{"formula": "Na2O", "sg": "Pn-3m", "lab value": "Na2O (Fm-3m): volume = 14.25 Å³/atom (diffraction)", "xc": "MACE-MPA-0+D3(BJ) (machine-learned potential)", "average volume per atom [Å³/atom]": 20.3}
{"formula": "WMoSeSTe2", "sg": "P3m1", "case": "2 + 2 superlattice", "xc": "rev-vdW-DF2", "average volume per atom [Å³/atom]": 22.0}
{"formula": "CsKNa2Au4", "sg": "Pmmm", "case": "1 + 1 superlattice", "xc": "LDA", "average volume per atom [Å³/atom]": 24.4}
{"formula": "Mg4S2TeSe", "sg": "R3m", "case": "superlattice with a 1 + 1 repeat", "xc": "SevenNet-0 (machine-learned potential)", "average volume per atom [Å³/atom]": 26.7}